According to DFT (r2SCAN), rhombohedral Sc₆WO₁₂ (R3̄, #148) (at 3 GPa) has a calculated bandgap energy of 3.58 eV. According to hybrid DFT (HSE06), tetragonal SrMnCdP (P4/nmm, #129) (on the lattice of SrMnZnP) has a calculated bandgap energy of 0.00 eV. At the LAK level, rhombohedral Ta₂Nb₂VC₅ (R3m, #160) (+0.75% biaxial strain in the (0001) plane) shows a calculated bandgap energy of 0.00 eV. At the hybrid DFT (HSE06) level, HfTa2Zn3 (P4/mmm) shows a calculated bandgap energy of 0.00 eV. According to DFT (r2SCAN), monoclinic GaAlBSb₃ (Cm, #8) has a calculated bandgap energy of 0.28 eV. According to DFT-PBEsol, orthorhombic Mg₄Sn₃ (Immm, #71) (+1.8% shear strain between [100] and [010]) has a calculated bandgap energy of 0.00 eV. In the lab, MgGeO3 (Pbca) shows an optical gap of 5.68 eV (polycrystal, 295 K, diffuse reflectance). At the DD-r2SCANH level, rhombohedral MgGeO₃ (R32, #155) shows a calculated bandgap energy of 6.33 eV. At the hybrid DFT (HSE06) level, monoclinic SnSi₃Te₈ (C2, #5) shows a calculated bandgap energy of 1.52 eV. As measured, unstrained Ta2B (C16 (Al2Cu type), I4/mcm) has a band gap of 0 eV (a metal, no gap). At the r2SCAN-L level, tetragonal Ta₂B (I4/mcm, #140) (+3% uniaxial strain along [100], other dimensions held) shows a calculated bandgap energy of 0.00 eV. According to GFN1-xTB (tight binding), Ga2B5N6P (R3m) has a calculated bandgap energy of 0.71 eV. At the GW (G0W0 from r2SCAN) level, monoclinic SnPtS₂Se₂ (Pm, #6) shows a calculated bandgap energy of 1.15 eV. According to LAK, orthorhombic PbAg₂SnS₄ (I222, #23) (on the lattice of CaAg2SnS4) has a calculated bandgap energy of 1.37 eV.